Simulation summary

Q: What does r2SCAN give for Sc substituting for Ti in TiIrRhIn [I-4m2] (1 in 8)?
A: The unit cell dimension a is 4.249 Å, the cell parameter along the c axis is 6.954 Å, the average of the 12 shortest interatomic distances from the doping site is 2.866 Å and the atomic volume change ΔΩ/Ω0 is 0.746 %.

Q: What does HSE06 give for a neutral Si vacancy (site 4 of 6) in Ge4Si3 [Cm] (42-atom cell)?
A: The theoretical energy of the lowest unoccupied state relative to the highest occupied state is 0.000 eV.

Q: What does HSE12 give for a (11-20) slab of Pb3Sn2Se5 [R-3m] (4.3 Å slab)?
A: The theoretical band gap is 2.05 eV.

Q: What does r2SCAN give for a Ga substitutional on Zn (site 2 of 2) in BeHgZn2Te4 [I-4] (1 out of 10)?
A: The ΔE_sub is 1.31 eV.

Q: What does r2SCAN give for Au substituting for Pd (next to 12 Pd) in TiPd7 [C2/m] (1 in 28)?
A: The ΔE_sub is -0.18 eV.

Task: estimate the PBEsol result for a (11-20) slab of PbSnO3 [R-3c] (8.7 Å slab).
Answer: theoretical band gap 1.29 eV
Experiment gives bulk PbSnO3 (Fd-3m) a band gap of 2.8 eV (powder, UV-vis diffuse reflectance).

Task: estimate the optB88-vdW result for RhTeCl [C2/m] (remark: doubtful).
Answer: conduction-band effective mass 0.45 m_e

Task: estimate the PBEsol result for a neutral Ti-on-Pd antisite (next to 4 Pd and 8 Ti) in Ti2Pd3Ag [P4/mmm] (24-atom host supercell, chemical potentials taken from the elemental phases).
Answer: energy of formation 1.49 eV